Simulation summary

| compound | symmetry | case | experimental value | theory | result |
|---|---|---|---|---|---|
| ordered PdSe0.75S1.25 | R3 | (10-10) plane strained biaxially by +2% | - | GGA-PBEsol | strain-induced change in total energy 4.560 meV/atom; half-trace of the in-plane stress tensor (compression negative) 2.201 GPa |
| Mg3CdZn2O6 | Cm | -1.2% biaxial strain in the (001) plane | - | HSE06@PBE | calculated minimum vertical band gap 3.138 eV |
| TiMo | Cmmm | under 4 GPa pressure | - | PBEsol+SOC | DOS(EF) 1.147 states/eV per atom; mean Fermi speed 4.446 10⁵ m/s |
| anti-Ruddlesden-Popper Ca4Sb2O | - | lattice fixed to that of Ca4Bi2O | - | PET-OMAD-S (machine-learned potential) | C44 28.72 GPa; Voigt-Reuss-Hill Poisson ratio ν_VRH 0.209; polycrystalline longitudinal sound velocity 4.729 km/s; transverse wave speed cT in a polycrystalline solid 2.869 km/s; Debye characteristic temperature from elastic data 319.9 K |
| NiFe | C2/m | +1.6% uniaxial strain along [001] | unstrained Fe0.5Ni0.5 (alloy, Fm-3m): saturation moment per atom 1.69 μB (experimental value quoted from Swartzendruber et al.) | GGA-PBE | total magnetic moment per atom 1.63 Bohr magnetons per atom |
| La3Pt2 | R-3 | lattice fixed to that of La3Rh2 | - | DFT-LDA | density of states N(E) averaged over approximately EF ± 0.4 eV 0.948 states/eV per atom |
| YMnGe2O7 | Cmme | - | - | r²SCAN | largest on-site spin moment 3.730 μ_B |
| Zr2Ni2In | P4/mbm | - | - | GGA-PBE | total magnetic moment per atom 0.00 Bohr magnetons per atom |
| EuAl2Si2 | P-3m1 | - | saturation moment per atom 1.4 μB (single crystal, in a saturating field, 2 K, SQUID magnetisation) | GGA-PBE | total magnetic moment per atom 1.37 Bohr magnetons per atom |
| EuPt2C2 | Fddd | - | - | PBE+U | largest on-site spin moment 6.690 μ_B |
| CaZn3O4 | C2/m | - | - | rigid-ion Morse (force field) | volume 10.3 Å^3/atom |
| C15 NbCo2 | Fd-3m | (110) plane strained biaxially by -1.5% | unstrained NbCo2 (Fd-3m): volume 12.95 Å³/atom (diffraction) | GGA-PBE | volume 12.4 Å^3/atom |